First-principles data

Pd2AsTe, (11-20)-oriented slab, thickness ≈ 8 Å; HSE12s; calculated energy gap 0.00 eV
Be2SeTe in I-42d; HSE06; calculated energy gap 2.97 eV
Cd2ZnSeTe2 in Cmc2_1, No. 36, (100) face, film thickness 13.2 Å; r2SCAN+D3(BJ)-ATM; calculated energy gap 1.89 eV
Ca4PtAu, (101)-oriented slab, parent-cubic {111} orientation, thickness of about 12 Å, with replacement of the outermost calcium by yttrium; PBEsol; calculated energy gap 0.00 eV
YZrGe in I4/mmm, No. 139, (100) face, film thickness 8.2 Å; HSE06; calculated energy gap 0.00 eV
BaBF5 in Amm2, No. 38; r²SCAN; calculated energy gap 8.01 eV
CaGa2Sn in Pnma, No. 62, (001) face, film thickness 11.3 Å; r2SCAN+D3(BJ); calculated energy gap 0.00 eV
Cs2SnBr4I2 in I4/mmm, (100) surface, 4.0 Å film; PBEsol; calculated energy gap 1.55 eV; vs observed: Cs2SnBr4I2 (alloy, Fm-3m): optical gap = 1.63 eV (film, UV-vis-NIR absorption edge)
Li2CaGe in Fm-3m, No. 225, (110) face, film thickness 13.9 Å; r²SCAN; calculated energy gap 0.00 eV
ordered Rb0.8K0.2I in I4/mmm, No. 139, (001) face, film thickness 18.1 Å; r²SCAN; calculated energy gap 4.54 eV
Li2TlCl3 in P-4m2, No. 115; HISS; calculated energy gap 5.20 eV
La2GaSi5 in Amm2, No. 38; optB88-vdW; calculated energy gap 0.00 eV
PrNiGe2 in Cmcm, No. 63; PBEsol; calculated energy gap 0.00 eV
Cs2NaScH6 in Fm-3m, (110) surface, 9.4 Å film; HSE06; calculated energy gap 3.89 eV
Hf2Ni3Cu4 in C2/m, (001) surface, 18.1 Å film; HSE06; calculated energy gap 0.00 eV
BaS in P63/mmc; DSH; calculated energy gap 3.52 eV; vs observed: BaS (NaCl structure, Fm-3m): band gap = 3.81 eV (2 K, indirect, X-Gamma)
Ti4RhAg, (110)-oriented slab, thickness ≈ 8 Å, Ir substituted for the outermost Rh; r²SCAN; calculated energy gap 0.00 eV
NiSe in P-3m1, No. 164, 2D sheet, 4 monolayers; HSE06; calculated energy gap 0.00 eV
ordered Mg0.8Zn0.2Cu in P4/mmm, No. 123, (110) face, film thickness 4.4 Å; HSE06; calculated energy gap 0.00 eV
Mg4Ir2GeSi in P-6m2, No. 187, (11-20) face, film thickness 4.2 Å; HSE06; calculated energy gap 0.00 eV
CdZnSeTe in Cc, No. 9, (010) face, film thickness 8.6 Å; HSE06; calculated energy gap 2.41 eV
ordered YAs0.5Sb0.5, (11-20)-oriented slab, around 8 Å in thickness, indices relative to the ordered structure's axes, outermost Y exchanged for Lu; r²SCAN; calculated energy gap 0.21 eV
Y5Ag in P4/mmm, No. 123, (110) face, film thickness 7.5 Å; HSE06; calculated energy gap 0.00 eV
wurtz-stannite Ag2CdSnS4; GW (G₀W₀@HSE06); calculated energy gap 1.57 eV
Ca2Zn2S3O in Pmm2; r2SCAN+rVV10; calculated energy gap 2.18 eV
K3In2Br5 in I4/mmm; r²SCAN; calculated energy gap 2.07 eV
Pd3S2 in R32, (10-11) surface, 17.5 Å film; HSE06; calculated energy gap 0.00 eV
AuAg4, (110)-oriented slab, ~9 Å thick ({210} of the parent cubic lattice); r²SCAN; calculated energy gap 0.00 eV
Cd3O2S in Cc, No. 9, (010) face, film thickness 11.3 Å; HSE06; calculated energy gap 1.70 eV
ScInLa2Se6 in Pm, No. 6; PBEsol+D3(BJ)-ATM; calculated energy gap 0.81 eV
Nb2RhCo2 in P4/mbm, No. 127, (100) face, film thickness 6.7 Å; HSEsol; calculated energy gap 0.00 eV
NaLiTe in P4/nmm, No. 129; GW (G₀W₀@r2SCAN); calculated energy gap 3.75 eV